formula & space group & measured & theory & remark & result \\
\hline
orthorhombic NiCo$_{2}$Si$_{6}$ & Cmmm & - & PET-OMAD-S (machine-learned potential) & - & energy relative to the I4/mmm order -3.481 meV/atom \\
rock-salt ytterbium(II) sulfide & Fm$\bar{3}$m & volume 22.87 Å³/atom (diffraction) & DFT (r2SCAN) & - & volume 21.5 Å³ per atom \\
tetragonal Ru$_{2}$HfY & P4/mmm & - & DFT-PBE & - & volume 18.3 Å³ per atom \\
orthorhombic Ti$_{2}$LaKO$_{6}$ & Amm2 & - & RPBE & doubtful: it includes the strain energy of another functional's geometry & formation energy -2.85 eV per atom \\